Simulation summary

* sinoite (Si₂N₂O), -1% uniaxial deformation along [001]: PBE strain energy 1.231 meV atom⁻¹, uniaxial tensile stress (negative in compression) -3.031 GPa
* tetragonal Ti₂SrBaO₆ (P4/mmm, no. 123), P4/mmm site ordering, fraction of unlike pairs = 33%: HSEsol (remark: doubtful: it includes the strain energy of another functional's geometry) total-energy difference E − E(ordered Fm3̄m) -7.336 meV atom⁻¹
* orthorhombic AuPd₂ (Cmcm, no. 63): r2SCAN mean density of states in a window of roughly ±0.2 eV centred on EF 1.130 states/eV per atom
* Hg5S4Se (R3m): MACE-MPA-0 (machine-learned potential) G_VRH 14.27 GPa, Young's modulus (Voigt–Reuss–Hill average) 38.82 GPa, elastic stiffness constant C11 70.55 GPa, elastic stiffness constant C12 35.54 GPa, elastic stiffness constant C13 30.96 GPa, elastic stiffness constant C33 79.11 GPa
* orthorhombic NiSi (Pmmn, no. 59), (100) plane strained biaxially by +2.4%: PET-MAD-S 1.6 (machine-learned potential) (remark: without LO-TO splitting) highest optical phonon frequency at Γ 389 cm⁻¹; vs lab value: NiSi (Pnma): highest zone-centre phonon 398 cm⁻¹ (film, Raman scattering at room temperature)
* hexagonal SnLa₂N₂S₂ (P6̄m2, no. 187): revPBE+D3(BJ) mean atomic volume 20 Å³/atom
* Sn4Se5S3 (Cm), +2% biaxial strain in the (010) plane: r2SCAN (remark: doubtful) orientationally averaged effective hole mass (harmonic average) 0.671 m₀
* ReSTe, two-dimensional crystal: LDA calculated electronic band gap 0.0 eV
* rhombohedral AlIn₄Sb₅ (R3m, no. 160): PBE mean atomic volume 35 Å³/atom
* hcp Mg (P63/mmc), +1% biaxial strain in the (0001) plane: PBEsol unit-cell edge length a 3.220 Å, c lattice constant 5.076 Å, theoretical density 1.771 g/cm3, mean nearest-neighbour distance 3.146 Å, shortest Mg–X distance (X in the first shell) 3.146 Å, longest Mg bond length in the first coordination shell 3.220 Å; vs lab value: unstrained Mg (hcp, P63/mmc): a = 3.209, c = 5.209 Å; unstrained Mg (hex, P63/mmc): density 1.74 g/cm³
* monoclinic AlGaAs₂ (Cm, no. 8), +0.75% uniaxial deformation along [100]: HSE06@PBE calculated minimum vertical band gap 1.783 eV
* orthorhombic TiWHf₂O₈ (Cmmm, no. 65): PET-OMat-S (machine-learned potential) (remark: without LO-TO splitting) highest optical phonon frequency at Γ 779 cm⁻¹